Computed values

We ran RPBE+D3 on Au in No. 225 and found that its V/N is 18.4 Å³ per atom. Experiment gives it a volume of 16.88 Å³/atom (293 K, diffraction).
When TaSbSe5 in No. 65 (pressure: 20 GPa) is calculated with HSE06, the calculated bandgap is 0.00 eV.